Computed values

Formula & Symmetry & Case & Functional & Remark & Result & experiment \\
\hline
zinc-blende Sn0.5Ge0.5 & - & - & GGA-PBEsol & - & arithmetic mean of the Voigt and Reuss shear moduli 28.09 GPa; VRH Young's modulus 69.85 GPa; C11 72.32 GPa; C12 31.91 GPa; C44 35.02 GPa & - \\
BiSb (bismuth antimonide) & P4/mmm & - & r2SCAN+rVV10 & - & volume 31.8 A^3/atom & - \\
Cs2CdSnCl6 (cesium cadmium tin chloride) & P4/mmm & - & PET-OMAD-S (machine-learned potential) & - & C44 8.34 GPa & - \\
KLaZr2O6 (potassium lanthanum zirconium oxide) & I-42m & - & GGA-PBEsol & - & volume 13.6 A^3/atom & - \\
TaMoS3Se & P3m1 & -2% biaxial strain in the (0001) plane & PBE+D3(BJ) & - & cell length a 3.191 Å; c-axis lattice parameter 12.26 Å; ρ 6.939 g cm⁻³; ⟨dNN⟩ 2.442 Å; minimum first-shell distance around Mo 2.407 Å; largest Mo–ligand distance in the first coordination shell 2.408 Å & - \\
ordered Cd0.5Hg0.5I2 & P-4m2 & - & PBE+D3(BJ) & - & lowest ω_opt(Γ) (< 0 if imaginary) 16.72 cm^-1; one-third of the trace of the high-frequency dielectric tensor 5.349 & - \\
TlCu2TaS4 & Ama2 & - & GGA-PBEsol & - & volume 22.4 A^3/atom & volume = 23.07 Å³/atom (diffraction) \\
YScInN3 & Cmmm & - & GGA-PBEsol & - & CBM effective mass 0.26 m0 & - \\
NaMgPt4 & P-6 & - & GGA-PBE & - & density of states N(E) averaged over approximately EF ± 0.2 eV 0.492 states/eV per atom & - \\
PbSi3Ge4 & P3m1 & - & GFN1-xTB (tight binding) & - & bulk modulus 60 GPa & - \\
La2F3Br3 & P-6 & - & GGA-PBEsol & - & lowest ω_opt(Γ) (< 0 if imaginary) 54.03 cm^-1 & - \\
intermetallic Fe6Co & C2/m & - & MEAM (force field) & - & lowest ω_opt(Γ) (< 0 if imaginary) 93.73 cm^-1 & - \\
PbTiO2Se & P4/mmm & - & GGA-PBE & - & ρ 7.208 g cm⁻³; ⟨dNN⟩ 2.295 Å; cell length a 4.015 Å; c-axis lattice parameter 5.231 Å; ⟨d⟩ from the Se site to its 6 NNs 2.765 Å & - \\
Sb2SSeTe & R3m & -0.75% biaxial strain in the (0001) plane & PBE+D3(BJ) & doubtful & one-third of the trace of the high-frequency dielectric tensor 31.71; directionally averaged long-wavelength refractive index 5.631 & - \\
WS2 (tungsten disulphide) & P6_3/mmc & - & PBE+D3(BJ) & - & volume 17.4 A^3/atom & volume = 17.68 Å³/atom (diffraction) \\
wurtzite gallium antimonide & - & - & HSE & - & calculated E_gap 0.24 eV & GaSb (P63mc): band gap = 0.84 eV (nanostructure, monochromated valence EELS onset) \\
Ru2PtNiGe4 (ruthenium platinum nickel germanide) & Pm & - & MACE-MPA-0+D3(BJ) (machine-learned potential) & - & arithmetic mean of the Voigt and Reuss shear moduli 69.52 GPa; VRH Young's modulus 184.2 GPa & - \\
NiGaAs (nickel gallium arsenide) & F-43m & - & GGA-PBEsol & - & volume 15.2 A^3/atom & - \\
intermetallic Al2Cu & P4/mmm & - & RPBE & - & volume 16.8 A^3/atom & Al2Cu (I4/mcm): volume = 14.96 Å³/atom (diffraction) \\
Bi2Te2Se & R3m & -1.6% uniaxial strain along [1-100] & GFN1-xTB (tight binding) & - & volume 28.7 A^3/atom & - \\
Cd2STe & R3m & +1% uniaxial strain along [1-100] & GGA-PBEsol & - & elastic strain energy 0.294 meV/atom; stress along the uniaxial loading direction (positive for tension) 0.420 GPa & - \\
ordered CdS0.25Se0.25Te0.5 & Cm & - & HSE06@PBE & - & calculated E_gap 0.82 eV & - \\
intermetallic WMoNi5Ir & Amm2 & - & r²SCAN & - & density of states N(E) averaged over approximately EF ± 0.2 eV 0.726 states/eV per atom & - \\
WTaS4 (tungsten tantalum sulfide) & P-3m1 & - & r²SCAN & - & density of states N(E) averaged over approximately EF ± 0.4 eV 0.304 states/eV per atom & - \\
ordered Ta0.75Nb0.25 & Cmmm & - & GGA-PBE & - & volume 18.3 A^3/atom & - \\
intermetallic MoAl12 & Im-3 & - & PET-OMat-S (machine-learned potential) & - & volume 16.8 A^3/atom & - \\
Sc2InN3 (scandium indium nitride) & P4/mmm & +1.5% uniaxial strain along [001] & MACE-MPA-0 (machine-learned potential) & - & lowest ω_opt(Γ) (< 0 if imaginary) 87.22 cm^-1 & - \\
Si8C7Ge & Pm & - & PET-OMAD-S (machine-learned potential) & - & formation enthalpy -0.05 eV/atom & - \\
B4Al4NP7 & Cm & - & SevenNet-0 (machine-learned potential) & without LO-TO splitting & top zone-centre optical mode 800 cm^-1 & - \\
InBSb2 & P3m1 & - & GGA-PBEsol & - & lowest ω_opt(Γ) (< 0 if imaginary) 25.81 cm^-1 & - \\
2H-silver aluminum oxide & - & +1.5% biaxial strain in the (0001) plane, other dimensions held & GGA-PBEsol & - & elastic strain energy 5.303 meV/atom; mean in-plane stress (negative in compression) 5.398 GPa & - \\
SiGe & P-6m2 & +0.8% biaxial strain in the (10-10) plane & Tersoff (force field) & - & volume 21.5 A^3/atom & - \\